First-principles data

| Formula | Symmetry | experiment | Functional | Remark | V/N [A^3/atom] |
|---|---|---|---|---|---|
| Zn<sub>4</sub>CdMgS<sub>6</sub> | Cm, No. 8 | - | DFT (PBEsol) | - | 20.6 |
| ZnCaSb<sub>2</sub> | I4/mmm, No. 139 | - | TPSSh | - | 25.3 |
| C22H12N2O2S | P-1 | volume = 10.21 Å³/atom (173 K, diffraction) | rVV10 | - | 9.9 |
| AuCu3-type Al<sub>3</sub>Pu | - | - | SevenNet-l3i5 (machine-learned potential) | not the ground state | 18.3 |